Q: What does DFT-HSE06 give for SrGa₂SnO₆ [R3̄]?
A: The computed least direct gap is 5.08 eV, the density is 5.29 g/cm³ and the energy above competing phases is 38 meV/atom.

Q: What does DFT-r2SCAN give for Mg₂Ga₂O₅ [P2₁]?
A: The computed least direct gap is 3.64 eV.

Task: estimate the DFT-HSE06 result for Cu₂ZnSiSe₄ [I4̄].
Answer: computed least direct gap 1.93 eV
In the lab, Cu2ZnSiSe4 (wurtz-stannite, Pmn21) shows a smallest direct gap of 2.35 eV (300 K).

Q: What does DFT-HSE06 give for K₃AlAs₂O₆ [P3̄m1]?
A: The computed least direct gap is 4.93 eV.

Q: What does DFT-HSE06 give for NbHSe₂ [P6₃/mmc]?
A: The computed least direct gap is 2.58 eV.

Task: estimate the DFT-HSE06 result for Zn₃GeP₂S₂ [Pmc2₁].
Answer: computed least direct gap 1.49 eV, density 4.08 g/cm³ and energy above competing phases 15 meV/atom

Q: What does DFT-HSE06 give for Pb₂ScTaO₆ [R3]?
A: The computed least direct gap is 4.08 eV.

Task: estimate the DFT-r2SCAN result for KAlMo₂O₈ [P4̄].
Answer: computed least direct gap 4.74 eV

Task: estimate the DFT-HSE06 result for PbYBiSe4 [P2/m].
Answer: computed least direct gap 0.93 eV

Task: estimate the r²SCAN+rVV10 result for PbBr2 [C2/m].
Answer: computed least direct gap 2.91 eV
In the lab, PbBr2 (Pnma) shows a band gap of 4.1 eV (8 K, two-photon excitation spectroscopy).

Task: estimate the DFT-HSE06 result for AlTaO4 [P2/c].
Answer: computed least direct gap 5.56 eV

Task: estimate the DFT-HSE06 result for GaCl₃ [C2/m].
Answer: computed least direct gap 5.46 eV

Q: What does DFT-r2SCAN give for cubic antiperovskite Sr₃PbO?
A: The computed least direct gap is 0.06 eV.

Task: estimate the DFT-HSE06 result for CsHgBO₃ [P2₁3].
Answer: computed least direct gap 1.96 eV, computed band gap with spin-orbit coupling 1.78 eV, density 5.63 g/cm³ and energy above competing phases 60 meV/atom

Q: What does DFT-HSE06 give for Li₃AgMoO₅ [Cc]?
A: The computed least direct gap is 3.16 eV.

Task: estimate the DFT-HSE06 result for cubic perovskite BaCeO₃.
Answer: computed least direct gap 4.52 eV
As measured, BaCeO3 (perovskite, Pnma) has a band gap of 3.2 eV.

Q: What does DFT-HSE06 give for WMoSe2S2 [P-6m2]?
A: The computed least direct gap is 1.46 eV.
When WMoSe2S2 (alloy, P63/mmc) is measured, the optical gap is 1.74 eV (nanostructure, UV-Vis absorbance).

Task: estimate the DFT-HSE06 result for cubic Zn(CN)₂ [P4̄3m].
Answer: computed least direct gap 7.94 eV, density 1.87 g/cm³ and energy above competing phases 266 meV/atom
As measured, it has a density of 1.852 g/cm³ (C3, cubic).

Task: estimate the DFT-HSE06 result for Cu2FeGaTe4 [I-4].
Answer: computed least direct gap 0.86 eV

Q: What does DFT-HSE06 give for KLiSe [P6₃/mmc]?
A: The computed least direct gap is 3.43 eV.

Task: estimate the DFT-HSE06 result for CuAu₃S₂ [R3̄m].
Answer: computed least direct gap 2.70 eV

Task: estimate the DFT-HSE06 result for Mn₃Ge₂Te₅ [P3̄m1].
Answer: computed least direct gap 1.16 eV

Q: What does DFT-r2SCAN give for RbHgScTe₃ [Cmcm]?
A: The computed least direct gap is 1.05 eV.

Task: estimate the DFT-HSE06 result for SrO [P6₃/mmc].
Answer: computed least direct gap 4.83 eV
When SrO (NaCl type, Fm-3m) is measured, the smallest direct gap is 5.79 eV (single crystal, 2 K, direct gap at X point).

Q: What does DFT-HSE06 give for TlAsTe₂ [R3̄m]?
A: The computed least direct gap is 0.69 eV.

Q: What does DFT-HSE06 give for ordered Ta₀.₅Nb₀.₅SeCl [Pmn2₁]?
A: The computed least direct gap is 1.36 eV.

Q: What does DFT-HSE06 give for ordered Mg₀.₅Zn₀.₅Te [P4̄m2]?
A: The computed least direct gap is 2.55 eV.

Task: estimate the DFT-HSE06 result for Cs₂NaGaAs₂ [Ibam].
Answer: computed least direct gap 1.85 eV

Q: What does DFT-HSE06 give for double perovskite Ba₂LuTaO₆?
A: The computed least direct gap is 5.05 eV.

Task: estimate the DFT-HSE06 result for HgZnAsO₄ [C2/m].
Answer: computed least direct gap 4.28 eV

Q: What does DFT-HSE06 give for Bi2TiO5 [Cmc21]?
A: The computed least direct gap is 3.88 eV.

Q: What does DFT-HSE06 give for LaAcAl₂O₆ [Pmma]?
A: The computed least direct gap is 5.17 eV and the computed band gap with spin-orbit coupling is 5.05 eV.